DFT results

PBEsol gives Au9InSn2 in #187 a volume of 20.1 Å³ per atom.
r2SCAN+rVV10 gives Si3Al2C2N3 in R3m (at 16 GPa) a density of states within about 0.2 eV of the Fermi level of 0.107 states/eV per atom.
BLYP gives LaIr2Zn2 in #139 (+3.6% shear strain between [100] and [001]) a density of states within about 0.2 eV of the Fermi level of 0.430 states/eV per atom, an energy relative to the unstrained cell of 1.542 meV/atom and a shear stress of 0.622 GPa.
r2SCAN gives Ru2Co5 in #166 a volume of 11.9 Å³ per atom.
EV93 predicts that C18H8B2N4O4 in #2 (at 1 GPa) (remark: doubtful) has a hole mass (harmonic mean over directions) of 1.077 m_e.
r2SCAN gives CaMgTi4O10 in Amm2 a hole mass (harmonic mean over directions) of 2.406 m_e.
r2SCAN+rVV10 gives SnNbMoS6 in #156 a density of 4.598 g/cm³, a mean distance to the nearest neighbour of 2.485 Å, a lattice constant a of 3.439 Å, a lattice constant c of 17.63 Å and a mean distance from the Nb site to its 6 nearest neighbours of 2.488 Å.
PBEsol gives Mg2Ni8ZnAu in #115 a volume of 12.3 Å³ per atom.
PET-MAD-S 1.6 (machine-learned potential) gives ScAgHfSe4 in Imma a volume of 25.0 Å³ per atom.
r2SCAN predicts that anti-Ruddlesden–Popper Ca4Bi2O (+1.5% biaxial strain in the (100) plane) has a hole mass (harmonic mean over directions) of 0.219 m_e, an energy relative to the unstrained cell of 3.551 meV/atom and a mean in-plane stress, positive in tension of 1.519 GPa.
PET-OMat-S (machine-learned potential) gives ordered LaIr2Ge0.5Si1.5 in #115 (-2.4% biaxial strain in the (001) plane) an energy relative to the unstrained cell of 15.65 meV/atom and a mean in-plane stress, positive in tension of -5.813 GPa.
PBEsol gives MgMnSe2 in #115 a Poisson's ratio (Hill average) of 0.380, a longitudinal speed of sound in a polycrystal of 4.255 km/s, a transverse speed of sound in a polycrystal of 1.874 km/s and an elastic Debye temperature of 214.6 K.
MS-B86bl gives Hf4Nb4Mo in I4/mmm a density of states within about 0.2 eV of the Fermi level of 1.458 states/eV per atom.
HSE06 gives YVOSe2 in #12 (spins alternating (001) planes) a net moment of 0.00 μB per atom.
PET-OMat-S (machine-learned potential) predicts that ordered Ti2IrSi1.5Ge0.5 in #74 has a shear modulus (Hill average) of 98.98 GPa, a Young's modulus (Hill average) of 248.8 GPa, a highest zone-centre vibration of the computed cell of 455.4 cm⁻¹, an energy relative to the Amm2 order of 3.930 meV/atom, a Poisson's ratio (Hill average) of 0.257 and a longitudinal speed of sound in a polycrystal of 6.112 km/s.
PBEsol+D3(BJ) gives RbZn4P3 in #166 a lowest optical phonon at the zone centre (negative if imaginary) of 53.50 cm⁻¹.
HSE06 predicts that ZrGe2O6 in #162 has a calculated smallest direct gap of 5.509 eV.
HSE06 gives CsCrTe2 in R3m (at 1 GPa) a largest spin moment on one atom of 3.332 μB.
PBEsol predicts that Mg5PbSSe5 in #146 has a mean electron mass of 0.29 electron masses.
vdW-DF2 gives BSeS in P-1 an energy of formation of -0.31 eV per atom.
HSE06 predicts that RbKNaCuF6 in #216 has a calculated band gap of 3.92 eV.
PBEsol gives Ti2NbSb in #123 a lowest optical phonon at the zone centre (negative if imaginary) of 141.7 cm⁻¹.
SevenNet-l3i5 (machine-learned potential) gives NiTi2Ge2 in #12 a volume of 15.0 Å³ per atom.
When NbP (I41md) is measured, the C44 is 109 GPa (tetragonal non-centrosymmetric, single crystal, 77 K, ultrasound pulse-echo). r2SCAN predicts that NbP in I41md has an elastic constant C44 of 108.7 GPa, a Poisson's ratio (Hill average) of 0.256, a longitudinal speed of sound in a polycrystal of 7.334 km/s, a transverse speed of sound in a polycrystal of 4.202 km/s and an elastic Debye temperature of 552.3 K.
WC predicts that Lu5Se4P in #139 has a density of states within about 0.2 eV of the Fermi level of 0.362 states/eV per atom.
r2SCAN predicts that ordered LaCuAl0.5In0.5Ga2 in #25 has a lattice constant a of 4.297 Å, a lattice constant b of 4.315 Å, a lattice constant c of 10.73 Å, a density of 6.894 g/cm³, a mean distance to the nearest neighbour of 2.605 Å and a shortest distance from Ga to its first shell of neighbours of 2.399 Å.
rMS-RPBEl gives Mn2NbVO8 in #10 a net moment of 0.63 μB per atom.
TM gives AgCu in P21/m (+1.5% uniaxial strain along [001], other dimensions held) a calculated band gap of 0.00 eV.
HSE06 gives Hf2Ti2IrCu in P4/mmm a volume of 17.0 Å³ per atom.
PBEsol predicts that ordered Hg0.4Mg0.6S0.8Se0.2 in #160 (on the lattice of Pb2Mg3S4Se) (remark: doubtful: the gap is so narrow that the bands may be inverted) has a hole mass (harmonic mean over directions) of 0.172 m_e.
r2SCAN+D3(BJ) gives PbZnTe2 in #160 (+2% biaxial strain in the (0001) plane, other dimensions held) a calculated band gap of 0.80 eV.
HSE06 gives Ag4CuAuTa2Te8 in #119 a calculated band gap of 1.86 eV.